{"formula": "FeGa4", "sg": "Im-3m", "case": "neutral Fe-on-Ga antisite, 25-atom cell", "xc": "r²SCAN", "density of states within about 0.4 eV of the Fermi level [states/eV per atom]": 0.350, "spin polarisation near the Fermi level [%]": 51.67, "net spin moment of the cell [μB]": 8.455, "largest spin moment on one atom [μB]": 2.125}
{"formula": "K2CuPbN6O12", "sg": "Fmmm", "case": "neutral Cu_i, 44-atom cell", "xc": "optPBE-vdW", "density of states within about 0.4 eV of the Fermi level [states/eV per atom]": 0.144, "spin polarisation near the Fermi level [%]": -20.47, "net spin moment of the cell [μB]": 0.927, "largest spin moment on one atom [μB]": 0.203}
{"formula": "Sc3Pd2Ge4", "sg": "C2/m", "case": "As_Ge (9-fold site), 1 in 12", "xc": "LDA", "density of states within about 0.4 eV of the Fermi level [states/eV per atom]": 0.382}
{"formula": "La3Pt3Ge", "sg": "P-1", "xc": "HSE06", "density of states within about 0.4 eV of the Fermi level [states/eV per atom]": 0.604}
{"formula": "Zr2FeAl3", "sg": "P6_3/mmc", "case": "Ni_Al, 1 in 18", "xc": "PBEsol", "remark": "not the ground state; doubtful", "density of states within about 0.4 eV of the Fermi level [states/eV per atom]": 0.885, "spin polarisation near the Fermi level [%]": 0.52, "net spin moment of the cell [μB]": 0.358, "largest spin moment on one atom [μB]": 0.967}
{"formula": "Au5Ga2Pb2", "sg": "C2/m", "xc": "PBEsol", "density of states within about 0.4 eV of the Fermi level [states/eV per atom]": 0.342, "shear modulus (Hill average) [GPa]": 18.65, "Young's modulus (Hill average) [GPa]": 52.18, "highest zone-centre vibration of the computed cell [cm⁻¹]": 185.5, "Poisson's ratio (Hill average)": 0.399, "longitudinal speed of sound in a polycrystal [km/s]": 2.846}
{"formula": "Ni7As2Te", "sg": "I4/mmm", "case": "Zn_Ni (12-fold site), 14.3% Zn", "xc": "HSE06", "density of states within about 0.4 eV of the Fermi level [states/eV per atom]": 0.440}
{"formula": "Zr4Ru5Ga", "sg": "P4/mmm", "case": "neutral Va_Ru (site 3 of 3), 40-atom cell", "xc": "PBEsol", "density of states within about 0.4 eV of the Fermi level [states/eV per atom]": 0.333}
{"formula": "ZrTi4Se10", "sg": "P-3m1", "case": "neutral Se_i, 45-atom cell", "xc": "r²SCAN+D3(BJ)", "density of states within about 0.4 eV of the Fermi level [states/eV per atom]": 0.284}
{"formula": "Ni3C", "sg": "P6322", "xc": "HSE06", "density of states within about 0.4 eV of the Fermi level [states/eV per atom]": 0.391}
{"formula": "Pt3Ag3Te8", "sg": "R-3m", "xc": "LDA", "density of states within about 0.4 eV of the Fermi level [states/eV per atom]": 0.539}
{"formula": "Mo2V2S5Se3", "sg": "Pm", "case": "neutral Va_V (next to 1 S and 5 Se), 24-atom cell", "xc": "rVV10", "remark": "doubtful: the cell, or its vacuum, may be too small for this result", "density of states within about 0.4 eV of the Fermi level [states/eV per atom]": 0.430}
{"formula": "EuCu2Ge2", "sg": "Fmmm", "xc": "r²SCAN", "density of states within about 0.4 eV of the Fermi level [states/eV per atom]": 1.324, "spin polarisation near the Fermi level [%]": 77.79, "largest spin moment on one atom [μB]": 6.396, "lab value": "EuCu2Ge2 (I4/mmm): ordered moment 6.7 μB (polycrystal, for Eu, 5 K, neutron powder diffraction)"}
{"formula": "Zr2O", "sg": "Pnnm", "xc": "PBEsol", "density of states within about 0.4 eV of the Fermi level [states/eV per atom]": 0.504, "shear modulus (Hill average) [GPa]": 101.0, "Young's modulus (Hill average) [GPa]": 252.8, "Poisson's ratio (Hill average)": 0.251, "longitudinal speed of sound in a polycrystal [km/s]": 6.536, "transverse speed of sound in a polycrystal [km/s]": 3.768}
{"formula": "Ge7Si4C", "sg": "Cm", "xc": "r²SCAN+SOC", "density of states within about 0.4 eV of the Fermi level [states/eV per atom]": 0.065}
{"formula": "Hf2TiGe2", "sg": "P4/mbm", "case": "neutral Va_Hf, 30-atom cell", "xc": "r²SCAN", "density of states within about 0.4 eV of the Fermi level [states/eV per atom]": 0.728}
{"formula": "La3TiBi5", "sg": "P6_3/mcm", "case": "K_La, 1 in 12", "xc": "r²SCAN+SOC", "remark": "doubtful", "density of states within about 0.4 eV of the Fermi level [states/eV per atom]": 0.368}
{"formula": "MnFeNi2", "sg": "P4/mmm", "case": "Al substituting for Ni, 1 in 16", "xc": "r²SCAN", "density of states within about 0.4 eV of the Fermi level [states/eV per atom]": 0.645, "net spin moment of the cell [μB]": 0.000, "largest spin moment on one atom [μB]": 3.413}
{"formula": "LaAg9Zn3", "sg": "P-1", "case": "Pb_Ag (10-fold site), 1 in 18", "xc": "r²SCAN+SOC", "density of states within about 0.4 eV of the Fermi level [states/eV per atom]": 0.366}
{"formula": "Pt4S4Se3Te", "sg": "P3m1", "case": "Ga_Pt (next to 6 Se), 1 in 12", "xc": "optB88-vdW", "density of states within about 0.4 eV of the Fermi level [states/eV per atom]": 0.224}
{"formula": "MgIr3", "sg": "I4/mmm", "case": "neutral Va_Ir (site 1 of 2), 32-atom cell", "xc": "r²SCAN", "density of states within about 0.4 eV of the Fermi level [states/eV per atom]": 0.731}
{"formula": "NiAs-type SnCu", "sg": "P6_3/mmc", "xc": "r²SCAN+SOC", "density of states within about 0.4 eV of the Fermi level [states/eV per atom]": 0.319}
{"formula": "NbV2", "sg": "P6_3/mmc", "xc": "r²SCAN+SOC", "density of states within about 0.4 eV of the Fermi level [states/eV per atom]": 1.006}
{"formula": "Zr3Ti3CoSe2", "sg": "P-62m", "xc": "HSE06", "density of states within about 0.4 eV of the Fermi level [states/eV per atom]": 0.496, "shear modulus (Hill average) [GPa]": 87.66, "Young's modulus (Hill average) [GPa]": 218.6, "elastic constant C11 [GPa]": 242.0, "elastic constant C12 [GPa]": 87.97, "elastic constant C13 [GPa]": 95.99}
{"formula": "fluorite-type PtAl2", "sg": "Fm-3m", "case": "W_Pt, 1 in 8", "xc": "SCAN", "density of states within about 0.4 eV of the Fermi level [states/eV per atom]": 0.468}
{"formula": "LaCu2Au", "sg": "Cmcm", "xc": "HSEsol", "density of states within about 0.4 eV of the Fermi level [states/eV per atom]": 0.426, "highest zone-centre vibration of the computed cell [cm⁻¹]": 176.3}
{"formula": "ScFeSi", "sg": "P-62m", "xc": "r²SCAN+SOC", "density of states within about 0.4 eV of the Fermi level [states/eV per atom]": 0.762, "largest spin moment on one atom [μB]": 2.132, "largest orbital moment on one atom, in size [μB]": 0.059}
{"formula": "IrNi", "sg": "R-3m", "xc": "mBEEF", "density of states within about 0.4 eV of the Fermi level [states/eV per atom]": 1.189}
{"formula": "Sr2Zn7In", "sg": "P-4m2", "case": "neutral Va_Zn (site 1 of 5), 30-atom cell", "xc": "HSE06", "density of states within about 0.4 eV of the Fermi level [states/eV per atom]": 0.412}
{"formula": "Sc5PSe4", "sg": "I4/m", "case": "Cl_Se, 1 in 12", "xc": "r²SCAN+SOC", "density of states within about 0.4 eV of the Fermi level [states/eV per atom]": 0.476}
{"formula": "Hf5S6Te4", "sg": "P3m1", "xc": "OFR2", "remark": "doubtful: the average over energy may be far from the value at the Fermi level itself, and can even change the other way", "density of states within about 0.4 eV of the Fermi level [states/eV per atom]": 0.244}
{"formula": "CaY2AlO", "sg": "P4/mmm", "xc": "HISS", "density of states within about 0.4 eV of the Fermi level [states/eV per atom]": 0.373}